Computed values

Q: What does PBEsol give for the (110) face of monoclinic La$_{2}$NSeF (C2/m) (film 15.1 angstroms in thickness)?
A: The electron affinity is 2.3 eV.

Task: estimate the r²SCAN+D3(BJ) result for the (11$\bar{2}$0) face of trigonal Nb$_{3}$VGa$_{2}$C$_{2}$ (P3m1) (film 4.6 angstroms in thickness) (remark: doubtful: it includes the strain energy of another functional's geometry).
Answer: surface energy 2.8 J/m²

Task: estimate the HSE06 result for cubic neptunium monosulfide (NpS) (Pm$\bar{3}$m).
Answer: largest spin moment on one atom 3.989 μB
Measurements on NpS (NaCl type, Fm-3m) find an ordered moment of 0.9 μB (for Np).

Q: What does HSE06 give for cubic MoMnFeAl (F$\bar{4}$3m)?
A: The calculated band gap is 0.0 eV.

Q: What does TPSSh give for a Cs-for-Rb substitution (Cs$_{\mathrm{Rb}}$) (12-fold site) in trigonal Rb$_{3}$ErP$_{2}$O$_{8}$ (P$\bar{3}$m1) (16.7% Cs doping)?
A: The calculated gap between filled and empty levels is 2.565 eV, the net spin moment of the cell is 6 μB and the largest spin moment on one atom is 2.851 μB.

Task: estimate the PET-OMat-S+D3(BJ) (machine-learned potential) result for CdSiSbAs (I212121).
Answer: shear modulus (Hill average) 25.22 GPa, Young's modulus (Hill average) 65.63 GPa, highest zone-centre vibration of the computed cell 362.5 cm⁻¹, Poisson's ratio (Hill average) 0.301, longitudinal speed of sound in a polycrystal 4.119 km/s and transverse speed of sound in a polycrystal 2.197 km/s

Task: estimate the PBEsol result for Sr2LaYO8 (Cm).
Answer: volume 15 Å³ per atom

Q: What does PBEsol+DMFT give for a neutral Tl-site vacancy (V$_{\mathrm{Tl}}$) in tetragonal TlCuF$_{3}$ (I4/mcm) (30 atoms per supercell)?
A: The largest lasting moment of a d shell in the paramagnet is 0.954 μB and the largest instantaneous moment of a d shell is 0.980 μB.

Task: estimate the HSE06 result for the (110) face of cubic Fr$_{2}$PdH$_{6}$ (Fm$\bar{3}$m) (film 6.4 angstroms in thickness).
Answer: ionization energy 5.5 eV

Q: What does PET-MAD-S 1.6 (machine-learned potential) give for monoclinic LaCN$_{2}$Cl (P2$_{1}$/m)?
A: The volume is 16 Å³ per atom.
In the lab, it shows a volume of 15.92 Å³/atom (diffraction).

Task: estimate the PBEsol result for cubic MgMnRhPt (F$\bar{4}$3m).
Answer: elastic Debye temperature 361.0 K

Task: estimate the r2SCAN result for CoSn (P63/mmc).
Answer: volume 17 Å³ per atom